Calculated properties

* orthorhombic Sn2GeSiO8 (space group Cmm2): HSE06@PBE theoretical largest energy gap near the Fermi level 3.318 eV, theoretical energy separation between the highest filled and lowest empty states 3.318 eV
* trigonal In3GaSe3S (space group P3m1), N at the S position (N_S), -3% biaxial strain in the (0001) plane (indexed on the ordered cell), 1 in 4: r²SCAN+D3(BJ)-ATM theoretical largest energy gap near the Fermi level 0.716 eV, theoretical energy separation between the highest filled and lowest empty states 0.000 eV
* beta-Li3N (space group P63/mmc), neutral H interstitial, 24-atom cell: PBE+D3(BJ) (remark: doubtful: the moment doesn't fit the electron count, so bands are partly filled on this k-mesh) theoretical largest energy gap near the Fermi level 0.932 eV, theoretical energy separation between the highest filled and lowest empty states 0.000 eV [measured: undoped Li3N (P6/mmm): band gap 2.2 eV (300 K)]
* hexagonal Ti3MnO8 (space group P63mc), neutral Mn-on-Ti antisite (Mn_Ti), supercell size: 24 atoms: HSE03 theoretical largest energy gap near the Fermi level 2.753 eV, theoretical energy separation between the highest filled and lowest empty states 2.753 eV, total spin moment m_s of the cell 9 μB, largest on-site spin moment 3.105 μB
* Zn3SeTe2 (space group P3m1): LDA theoretical largest energy gap near the Fermi level 0.512 eV, theoretical energy separation between the highest filled and lowest empty states 0.512 eV
* tetragonal Lu2NbVO8 (space group I-4), neutral Li interstitial (Li_i), supercell size: 24 atoms: LAK theoretical largest energy gap near the Fermi level 2.765 eV, theoretical energy separation between the highest filled and lowest empty states 0.000 eV
* hexagonal ordered W0.5Mo0.5S2 (space group P-6m2), As at the S position (As_S) (next to 3 W), 6.25% As doping, -3% biaxial strain in the (0001) plane: HSEsol theoretical largest energy gap near the Fermi level 1.068 eV, theoretical energy separation between the highest filled and lowest empty states 0.000 eV [measured: undoped W0.5Mo0.5S2 (alloy, P63/mmc): band gap 1.4 eV (photoluminescence at ambient conditions)]
* Ga3AlAs4 (space group Amm2), P substituting for As (next to 4 Ga), 1 in 16: GGA-PBE theoretical largest energy gap near the Fermi level 0.512 eV, theoretical energy separation between the highest filled and lowest empty states 0.512 eV [measured: Ga0.75Al0.25As (alloy, F-43m): band gap 1.81 eV (film, 300 K, direct, reflectivity)]
* SnSiO4 (space group P21), Ga substituting for Sn, 1 in 4: r²SCAN theoretical largest energy gap near the Fermi level 2.546 eV, theoretical energy separation between the highest filled and lowest empty states 0.593 eV
* chalcopyrite MgSiN2 (space group I-42d), neutral Si vacancy (V_Si), supercell size: 32 atoms: HSE06@PBE theoretical largest energy gap near the Fermi level 1.787 eV, theoretical energy separation between the highest filled and lowest empty states 1.506 eV, total spin moment m_s of the cell 4 μB, largest on-site spin moment 0.278 μB [measured: undoped MgSiN2 (wurtzite-type superstructure, orthorhombic, Pna21): band gap 5.6 eV (powder, X-ray absorption and emission spectroscopy)]
* rhombohedral ordered Ge0.125Si0.875C (space group R3m): LDA theoretical largest energy gap near the Fermi level 1.463 eV, theoretical energy separation between the highest filled and lowest empty states 1.463 eV
* monoclinic Ga2AlAs3 (space group Cm): HSE theoretical largest energy gap near the Fermi level 1.580 eV, theoretical energy separation between the highest filled and lowest empty states 1.580 eV